Calculated properties

- triclinic C₃H₅NS₂ (space group P-1): rVV10 calculated smallest direct gap 2.666 eV
- hexagonal Bi₂Si₃O₉ (space group P6₃/m), +2.4% uniaxial strain along [1-100], other dimensions held: hybrid DFT (HSE06) calculated smallest direct gap 5.096 eV
- PbI₂, nanosheet, +1% biaxial strain in its plane: HSE06@PBE calculated smallest direct gap 3.543 eV
- rhombohedral ordered Zr₀.₇₅Ti₀.₂₅S₂ (space group R-3m), at 2 GPa: HSE06+D3 calculated smallest direct gap 1.069 eV
- trigonal ZnO (space group P3m1), +2.4% uniaxial strain along [11-20]: hybrid DFT (HSE06) calculated smallest direct gap 2.368 eV, median optical transition energy E_med 10.06 eV [experimental value: unstrained ZnO (P63mc): band gap = 3.3 eV (298 K)]
- cubic AlN (space group F-43m), at 9 GPa: GW (G₀W₀@HSE06) calculated smallest direct gap 6.915 eV [experimental value: AlN (F-43m): smallest direct gap = 5.93 eV (film, spectroscopic ellipsometry)]
- orthorhombic CsYHgSe₃ (space group Cmcm), +0.75% uniaxial strain along [010]: evGW0@r2SCAN calculated smallest direct gap 2.709 eV [experimental value: unstrained CsYHgSe3 (Cmcm): band gap = 2.54 eV (single crystal, (001) face, single-crystal optical absorption)]
- monoclinic ordered BCl₀.₅Br₂.₅ (space group Pm): GW (G₀W₀@r2SCAN) calculated smallest direct gap 7.288 eV
- triclinic CH₆N₃O₄Re (space group P-1): DFT (LDA) calculated smallest direct gap 3.370 eV
- Ga4Al3P6As (space group R3m), +1% biaxial strain in the (10-10) plane: hybrid DFT (HSE06) calculated smallest direct gap 2.445 eV
- trigonal Ge₂Bi₂S₅ (space group P-3m1), +2.4% biaxial strain in the (0001) plane, other dimensions held: hybrid DFT (HSE06) calculated smallest direct gap 1.167 eV, median optical transition energy E_med 3.274 eV
- trigonal ordered PbHgS₀.₅Te₁.₅ (space group P3m1): hybrid DFT (HSE06) calculated smallest direct gap 0.593 eV, directionally averaged hole effective mass (harmonic mean) 0.461 m_0
- La2SnBr2 (space group R-3m), -2% biaxial strain in the (0001) plane: HSE12 calculated smallest direct gap 0.842 eV
- rhombohedral Mg₂Be₃SSe₄ (space group R3m): evGW@r2SCAN calculated smallest direct gap 4.655 eV
- BiOI, sheet: DFT (LDA) calculated smallest direct gap 1.988 eV
- cubic CaLa₂O₄ (space group Fd-3m), on the lattice of CaLu2O4: DFT (r2SCAN) calculated smallest direct gap 4.038 eV
- monoclinic C₂H₆Hg (space group P2₁/c): DD-r2SCANH calculated smallest direct gap 6.946 eV
- tetragonal ordered Cd₀.₂₅Zn₀.₇₅O (space group P-4m2), -0.75% biaxial strain in the (001) plane: DFT (LDA) calculated smallest direct gap 0.393 eV [experimental value: Cd0.25Zn0.75O (alloy, P63mc): band gap = 2.46 eV (film, near-band-edge luminescence)]
- trigonal KOsAlH₆ (space group P312): HSEsol calculated smallest direct gap 3.551 eV
- tetragonal Al₄NPAs₂ (space group P-4m2): DFT (PBEsol) calculated smallest direct gap 0.675 eV
- LiCd2GaTe4 (space group I-42m): DD-r2SCANH calculated smallest direct gap 2.414 eV
- FeSbO4 (space group I41md), +2.4% biaxial strain in the (001) plane, other dimensions held: HSE03 calculated smallest direct gap 2.554 eV, highest spin moment of any atom 4.177 μB
- monoclinic ordered CdS₀.₂Se₀.₂Te₀.₆ (space group Cm): hybrid DFT (HSE06) calculated smallest direct gap 1.222 eV
- 4H-ZnS, +1% biaxial strain in the (11-20) plane, other dimensions held: DD-PBE0 calculated smallest direct gap 3.181 eV, median optical transition energy E_med 7.364 eV [experimental value: unstrained ZnS (4H, P63mc): band gap = 3.85 eV]